Calculated properties

As measured, TaVO5 (Pnma) at ambient pressure has a volume of 16.19 Å³/atom (diffraction). PET-OMat-S+D3(BJ) (machine-learned potential) predicts that TaVO5 (I4mm) (at 4 GPa) has an average volume per atom of 17 Å³/atom. Experimentally, InP (F-43m) has a volume of 25.41 Å³/atom (diffraction). PET-OMat-S+D3(BJ) (machine-learned potential) gives InP (R-3m) an average volume per atom of 26 Å³/atom. DFT (PBEsol) gives orthorhombic WTiO₄ (Cmmm) (-1.5% biaxial strain in the (100) plane) an average volume per atom of 10 Å³/atom. DFT (PBEsol) predicts that monoclinic GaAl₂PAs₂ (Cm) (-1.5% biaxial strain in the (001) plane) has a unit cell dimension a of 12.94 Å, a b-axis length of 3.903 Å, a unit-cell parameter c of 5.656 Å, a theoretical density of 3.907 g/cc, a mean nearest-neighbor separation of 2.382 Å and a shortest center-to-vertex distance in the P coordination polyhedron of 2.350 Å.